First-principles data

Task: estimate the GGA-PBEsol result for ordered YSc$_{0.5}$In$_{0.5}$N$_2$ in Cmmm (at a pressure of 2 GPa) (remark: without LO-TO splitting).
Answer: highest-frequency Γ mode without LO–TO splitting 624 cm^-1

Q: What does GGA-PBEsol give for Cu$_2$MgSiS$_4$ in I$\bar{4}$2m (remark: without LO-TO splitting)?
A: The highest-frequency Γ mode without LO–TO splitting is 499 cm^-1.

Task: estimate the PET-OMat-S (machine-learned potential) result for In$_5$AlN$_3$P$_3$ in P3m1 (+1.8% [0001]/[1$\bar{1}$00] shear strain) (remark: without LO-TO splitting).
Answer: highest-frequency Γ mode without LO–TO splitting 665 cm^-1

Task: estimate the LDA result for Zr$_2$N$_2$Se in P6$_3$/mmc (at a pressure of 12 GPa) (remark: without LO-TO splitting).
Answer: highest-frequency Γ mode without LO–TO splitting 666 cm^-1

Task: estimate the BEEF-vdW result for NiNbTe (nickel niobium telluride) in P3m1 (with the lattice vectors of NiSbTe) (remark: without LO-TO splitting).
Answer: highest-frequency Γ mode without LO–TO splitting 240 cm^-1

Q: What does GGA-PBEsol give for In2GaAsSb2 in P3m1 (+1.5% biaxial strain in the (0001) plane, other dimensions held) (remark: without LO-TO splitting)?
A: The highest-frequency Γ mode without LO–TO splitting is 204 cm^-1.

Task: estimate the HSE06 result for Cu$_3$GeN in Pm$\bar{3}$m (remark: without LO-TO splitting).
Answer: highest-frequency Γ mode without LO–TO splitting 481 cm^-1

Q: What does GGA-PBEsol give for CaZn$_2$P (calcium zinc phosphide) in Cm (remark: without LO-TO splitting)?
A: The highest-frequency Γ mode without LO–TO splitting is 314 cm^-1.

Task: estimate the GGA-PBEsol result for NiAu3 in P4/mmm (-4.5% biaxial strain in the (001) plane, other dimensions held) (remark: without LO-TO splitting).
Answer: highest-frequency Γ mode without LO–TO splitting 269 cm^-1

Task: estimate the r2SCAN+D3(BJ) result for β-arsenic tritelluride ((0001) in-plane biaxial strain of -0.8%) (remark: without LO-TO splitting).
Answer: highest-frequency Γ mode without LO–TO splitting 211 cm^-1
Experimentally, unstrained As2Te3 (R-3m) has a highest zone-centre phonon of 198.3 cm⁻¹ (powder, 295 K, Raman scattering).

Q: What does HSE06 give for ordered In$_{0.2}$Al$_{0.8}$P$_{0.6}$As$_{0.4}$ in Imm2 ((001) in-plane biaxial strain of -1.2%) (remark: without LO-TO splitting)?
A: The highest-frequency Γ mode without LO–TO splitting is 455 cm^-1.

Task: estimate the r²SCAN result for ordered LaBr$_2$I$_{0.5}$Cl$_{0.5}$ in Amm2 (at a pressure of 4 GPa) (remark: without LO-TO splitting).
Answer: highest-frequency Γ mode without LO–TO splitting 204 cm^-1

Q: What does r²SCAN give for CaY$_2$O$_4$ (calcium yttrium oxide) in Cmcm (remark: without LO-TO splitting)?
A: The highest-frequency Γ mode without LO–TO splitting is 603 cm^-1.

Q: What does r²SCAN give for ordered AlAs$_{0.2}$Sb$_{0.8}$ in R3m (+3% strain along [1$\bar{1}$00], no Poisson relaxation) (remark: without LO-TO splitting)?
A: The highest-frequency Γ mode without LO–TO splitting is 351 cm^-1.

Q: What does r2SCAN+D3(BJ)-ATM give for MgBeZn$_2$Se$_4$ (magnesium beryllium zinc selenide) in P3m1 (remark: without LO-TO splitting)?
A: The highest-frequency Γ mode without LO–TO splitting is 522 cm^-1.

Q: What does vdW-DF-C09 give for PdSi$_2$ (palladium silicide) in Fm$\bar{3}$m (remark: without LO-TO splitting)?
A: The highest-frequency Γ mode without LO–TO splitting is 277 cm^-1.

Task: estimate the r²SCAN result for Fe$_3$Ag$_3$O$_4$ (iron silver oxide) in R$\bar{3}$m (remark: not the ground state; without LO-TO splitting).
Answer: highest-frequency Γ mode without LO–TO splitting 629 cm^-1

Task: estimate the r²SCAN result for Ti$_6$PdPt intermetallic in Pm$\bar{3}$ ((110) in-plane biaxial strain of +2.25%) (remark: without LO-TO splitting).
Answer: highest-frequency Γ mode without LO–TO splitting 297 cm^-1

Task: estimate the GGA-PBEsol result for lanthanum niobate in I4$_1$/a (-3% [001] uniaxial strain) (remark: without LO-TO splitting).
Answer: highest-frequency Γ mode without LO–TO splitting 788 cm^-1
Measurements on LaNbO4 (C2/c) find a highest zone-centre phonon of 803 cm⁻¹ (at room temperature, by Raman spectroscopy, on a polycrystal).

Task: estimate the HSE06 result for BeGaAlTe4 in I-4 (remark: without LO-TO splitting).
Answer: highest-frequency Γ mode without LO–TO splitting 458 cm^-1

Task: estimate the GGA-PBEsol result for GeSi$_2$ in Imma (-1% [010] uniaxial strain) (remark: without LO-TO splitting).
Answer: highest-frequency Γ mode without LO–TO splitting 499 cm^-1

Task: estimate the GGA-PBEsol result for ordered Cs$_{0.5}$Li$_{0.5}$GaS$_2$ in I$\bar{4}$ (remark: without LO-TO splitting).
Answer: highest-frequency Γ mode without LO–TO splitting 354 cm^-1

Task: estimate the LDA result for Ti4CO in P2/m (remark: without LO-TO splitting).
Answer: highest-frequency Γ mode without LO–TO splitting 672 cm^-1

Q: What does MACE-MPA-0 (machine-learned potential) give for LaAgGaIn intermetallic in F$\bar{4}$3m (remark: without LO-TO splitting)?
A: The highest-frequency Γ mode without LO–TO splitting is 125 cm^-1.

Task: estimate the GGA-PBEsol result for Y$_2$BiO$_2$ (yttrium bismuth oxide) in I4/mmm (remark: without LO-TO splitting).
Answer: highest-frequency Γ mode without LO–TO splitting 535 cm^-1

Task: estimate the r²SCAN result for NiCu2In4 in R-3m (+3% biaxial strain in the (0001) plane) (remark: without LO-TO splitting).
Answer: highest-frequency Γ mode without LO–TO splitting 249 cm^-1

Task: estimate the r2SCAN+rVV10 result for ordered PtS$_{1.5}$Se$_{0.5}$ in Pm (remark: without LO-TO splitting).
Answer: highest-frequency Γ mode without LO–TO splitting 344 cm^-1

Task: estimate the PET-OMat-S (machine-learned potential) result for VCo3Al2 in P4/mmm (+2.4% uniaxial strain along [001], other dimensions held) (remark: without LO-TO splitting).
Answer: highest-frequency Γ mode without LO–TO splitting 340 cm^-1

Q: What does r²SCAN give for TiMnRhPb intermetallic in F$\bar{4}$3m (remark: without LO-TO splitting)?
A: The highest-frequency Γ mode without LO–TO splitting is 226 cm^-1.

Q: What does r²SCAN give for wurtzite aluminum arsenide in P6$_3$mc (remark: without LO-TO splitting)?
A: The highest-frequency Γ mode without LO–TO splitting is 365 cm^-1.
Experimentally, AlAs (zinc blende, F-43m) has a highest zone-centre phonon of 363 cm⁻¹ (Raman).

Task: estimate the rev-vdW-DF2 result for 1T-tantalum diselenide in P$\bar{3}$m1 (remark: without LO-TO splitting).
Answer: highest-frequency Γ mode without LO–TO splitting 260 cm^-1

Task: estimate the HSE06 result for MgTiZnGa intermetallic in Pmmm (remark: without LO-TO splitting).
Answer: highest-frequency Γ mode without LO–TO splitting 326 cm^-1